## MgTiO2 in Cm
r²SCANh results
volume: 9.5 Å3/atom

## Li2Ba2YN3 (lithium barium yttrium nitride) in P3m1
rev-vdW-DF2 results
volume: 18.1 Å3/atom

## KTaSe3 (potassium tantalum selenide) in Pnma
r²SCAN+rVV10 results
volume: 27.4 Å3/atom

## Nb5Ir5Ga3As2 (niobium iridium gallium arsenide) in I-4m2
r2SCAN results
volume: 18.0 Å3/atom

## RbAlTe2 (rubidium aluminum telluride) in I4/mcm
PBE results
volume: 35.9 Å3/atom

## Sr6N3ICl2 in P-3m1
r2SCAN results
volume: 24.4 Å3/atom

## W2Mo2N3 (tungsten molybdenum nitride) in R3m
PBEsol results
volume: 10.8 Å3/atom

## BaPb(CO3)2 in R3m
r²SCAN+rVV10 results
volume: 13.6 Å3/atom

## Cs2AgCrCl6 (cesium silver chromium chloride) in P-3m1
r²SCAN+U results
volume: 29.4 Å3/atom

## Cs2AgCl3 (cesium silver chloride) in P63/mmc
r²SCAN+rVV10 results
volume: 36.1 Å3/atom
experiment: Cs2AgCl3 (Pnma): volume = 34.51 Å³/atom (diffraction)

## Zr3VAs5 (zirconium vanadium arsenide) in P63/mcm
r2SCAN results
volume: 18.3 Å3/atom

## Bi4MnS7 (bismuth manganese sulfide) in C2/m
r2SCAN results
volume: 24.8 Å3/atom
experiment: volume = 24.44 Å³/atom (293 K, diffraction)